Computed values

silver tetracyanoborate (P-43m, No. 215), substitutional chlorine impurity at the carbon site ($\mathrm{Cl_{C}}$), 3.57% Cl substitution | DFT-HSE06 | lattice constant a 5.786 Å | mean distance from the doped site to its nearest neighbour 1.625 Å | change in volume per atom -0.068 %
MoZrSe$_4$, nanosheet | DFT-r2SCAN | lattice constant a 3.510 Å | lattice constant b 12.18 Å | height between the outermost atoms 3.393 Å
Al$_2$Zn$_2$La (I4/mmm, No. 139), substitutional gallium impurity at the aluminum site ($\mathrm{Ga_{Al}}$), 1 of 10 replaced | DFT-r2SCAN | lattice constant a 4.247 Å | lattice constant c 10.93 Å | mean distance from the doped site to its 4 nearest neighbours 2.587 Å | change in volume per atom -0.157 %
Ni$_3$Rh$_2$ (R-3m, No. 166) | DFT-PBEsol | lattice constant a 2.587 Å | lattice constant c 30.84 Å | density 10.64 g/cm³ | mean distance to the nearest neighbour 2.518 Å | shortest distance between two atoms 2.449 Å
TaFr$_2$Cl$_6$ (Fm-3m, No. 225) | DFT-r2SCAN | lattice constant a 10.55 Å
YAg8Al4 (C2/m), Li substituting for Ag (12-fold site), 1 in 16 | DFT-PBEsol | lattice constant a 10.57 Å | lattice constant b 9.123 Å | lattice constant c 5.293 Å | mean distance from the doped site to its 12 nearest neighbours 2.849 Å | change in volume per atom -0.591 %
LiUN2 (I41/amd), C substituting for N, 1 in 16 | DFT-PBEsol | lattice constant a 4.327 Å | lattice constant c 11.02 Å | mean distance from the doped site to its 5 nearest neighbours 2.238 Å | change in volume per atom 0.223 %
PbAg$_2$Te$_3$ (Cm, No. 8) | DFT-PBEsol | lattice constant a 7.844 Å | lattice constant b 13.69 Å | lattice constant c 4.631 Å | density 6.679 g/cm³ | mean distance to the nearest neighbour 2.751 Å | mean distance from Ag to its 4 nearest neighbours 2.727 Å
Sn$_2$Au$_2$Ba (P4/nmm, No. 129) | DFT-r2SCAN | lattice constant a 4.839 Å | lattice constant c 11.26 Å | density 9.688 g/cm³ | mean distance to the nearest neighbour 2.954 Å | shortest distance between two atoms 2.747 Å; vs measured: a = 4.793, c = 11.213 Å (273 K, diffraction)
Al$_5$Mo (C2/c, No. 15), substitutional gold impurity at the aluminum site ($\mathrm{Au_{Al}}$) (next to 10 Al and 2 Mo), 1 of 30 replaced | DFT-r2SCAN | lattice constant a 8.481 Å | lattice constant b 4.905 Å | lattice constant c 9.234 Å | mean distance from the doped site to its 12 nearest neighbours 2.787 Å | change in volume per atom 0.364 %
Al$_4$PAsSb$_2$ (I-4, No. 82), substitutional lead impurity at the aluminum site ($\mathrm{Pb_{Al}}$), 1 of 16 replaced | DFT-r2SCAN | lattice constant a 5.923 Å | lattice constant c 11.78 Å | mean distance from the doped site to its 4 nearest neighbours 2.839 Å | change in volume per atom 2.249 %
IrRuMgGe (F-43m, No. 216), substitutional tin impurity at the magnesium site ($\mathrm{Sn_{Mg}}$), 1 of 8 replaced | DFT-r2SCAN | lattice constant a 6.084 Å | mean distance from the doped site to its 8 nearest neighbours 2.628 Å | change in volume per atom 1.365 %
CuMn2Se4 (Fd-3m) | DFT-r2SCAN | lattice constant a 10.46 Å
AlGa$_5$P$_2$As$_4$ (P3m1, No. 156), substitutional germanium impurity at the phosphorus site ($\mathrm{Ge_{P}}$) (site 2 of 2), 1 of 8 replaced | DFT-r2SCAN | lattice constant a 3.948 Å | lattice constant c 19.61 Å | mean distance from the doped site to its 4 nearest neighbours 2.428 Å | change in volume per atom 0.609 %
1T-niobium disulfide, substitutional bismuth impurity at the sulfur site ($\mathrm{Bi_{S}}$), 1 of 18 replaced | r²SCAN+D3(BJ) | lattice constant a 3.370 Å | lattice constant c 6.011 Å | mean distance from the doped site to its 3 nearest neighbours 2.972 Å | change in volume per atom 2.234 %
Pd$_2$Ca$_5$Ge (Fmmm, No. 69) | DFT-r2SCAN | lattice constant a 10.89 Å | lattice constant b 10.94 Å | lattice constant c 14.26 Å
rubidium tin trichloride (R-3, No. 148), substitutional thallium impurity at the tin site ($\mathrm{Tl_{Sn}}$), 12.5% Tl substitution | DFT-r2SCAN | lattice constant a 8.080 Å | lattice constant c 19.51 Å | mean distance from the doped site to its 3 nearest neighbours 3.084 Å | change in volume per atom -1.728 %
Cd$_2$La$_2$PSbO$_2$ (P4mm, No. 99) | DFT-r2SCAN | lattice constant a 4.263 Å | lattice constant c 9.470 Å
SnAgMn$_2$Se$_4$ (I-42m, No. 121) | DFT-PBEsol | lattice constant a 5.859 Å | lattice constant c 11.86 Å
Te$_2$O$_3$F$_2$ (P-1, No. 2) | HSE06+D3 | lattice constant a 5.225 Å | lattice constant b 6.230 Å | lattice constant c 6.981 Å | density 5.393 g/cm³ | mean distance to the nearest neighbour 1.902 Å | mean distance from F to its nearest neighbour 1.954 Å; vs measured: a = 5.153, b = 6.257, c = 6.888 Å (single crystal, single-crystal X-ray diffraction, on the paper's own axes)
3R-molybdenum disulfide, substitutional arsenic impurity at the sulfur site ($\mathrm{As_{S}}$) (site 1 of 2), 5.56% As substitution | r²SCAN+D3(BJ) | lattice constant a 3.190 Å | lattice constant c 18.10 Å | mean distance from the doped site to its 3 nearest neighbours 2.530 Å | change in volume per atom -0.682 %
In3PAsSb (Pm), Si substituting for As (site 1 of 2), 1 in 4 | DFT-r2SCAN | lattice constant a 7.611 Å | lattice constant b 4.315 Å | lattice constant c 10.77 Å | mean distance from the doped site to its 4 nearest neighbours 2.562 Å | change in volume per atom -0.626 %
Al$_2$Ga$_5$Sb$_7$ (Cm, No. 8), substitutional germanium impurity at the gallium site ($\mathrm{Ge_{Ga}}$) (site 5 of 5), 1 of 15 replaced | DFT-PBEsol | lattice constant a 7.533 Å | lattice constant b 4.354 Å | lattice constant c 24.81 Å | mean distance from the doped site to its 4 nearest neighbours 2.698 Å | change in volume per atom 0.810 %
Cd$_3$S$_2$Se (Fdd2, No. 43), substitutional antimony impurity at the selenium site ($\mathrm{Sb_{Se}}$), 1 of 4 replaced | DFT-r2SCAN | lattice constant a 8.420 Å | lattice constant b 25.57 Å | lattice constant c 12.00 Å | mean distance from the doped site to its 4 nearest neighbours 2.768 Å | change in volume per atom 1.618 %
A15 SnTa$_3$ | DFT-r2SCAN | lattice constant a 5.294 Å; vs measured: a = 5.277 Å (A15)
Al$_4$IrYSi$_2$ (P4/mmm, No. 123), substitutional palladium impurity at the iridium site ($\mathrm{Pd_{Ir}}$), 1 of 4 replaced | DFT-r2SCAN | lattice constant a 4.186 Å | lattice constant c 8.071 Å | mean distance from the doped site to its 8 nearest neighbours 2.517 Å | change in volume per atom 0.095 %
Ge$_8$SSe$_2$Te$_5$ (Pm, No. 6) | DFT-r2SCAN | lattice constant a 9.978 Å | lattice constant b 4.066 Å | lattice constant c 11.20 Å
WTi$_2$Ge$_2$ (P4/mbm, No. 127) | DFT-r2SCAN | lattice constant a 6.636 Å | lattice constant c 3.515 Å
Cu$_7$Ag (P2/m, No. 10), substitutional gold impurity at the copper site ($\mathrm{Au_{Cu}}$) (site 5 of 5), 1 of 28 replaced | DFT-r2SCAN | lattice constant a 4.491 Å | lattice constant b 2.616 Å | lattice constant c 8.610 Å | mean distance from the doped site to its 12 nearest neighbours 2.661 Å | change in volume per atom 1.728 %
NiAs-type CuSn (P6$_3$/mmc, No. 194), substitutional magnesium impurity at the tin site ($\mathrm{Mg_{Sn}}$), 1 of 16 replaced | DFT-r2SCAN | lattice constant a 4.128 Å | lattice constant c 5.014 Å | mean distance from the doped site to its 6 nearest neighbours 2.733 Å | change in volume per atom -0.423 %
CaRu4Sn6 (I-42m) | DFT-r2SCAN | lattice constant a 6.886 Å | lattice constant c 9.845 Å
Al$_4$InBAs$_6$ (P3m1, No. 156), substitutional tin impurity at the arsenic site ($\mathrm{Sn_{As}}$) (site 4 of 6), 1 of 24 replaced | DFT-r2SCAN | lattice constant a 3.983 Å | lattice constant c 19.71 Å | mean distance from the doped site to its 4 nearest neighbours 2.611 Å | change in volume per atom 1.089 %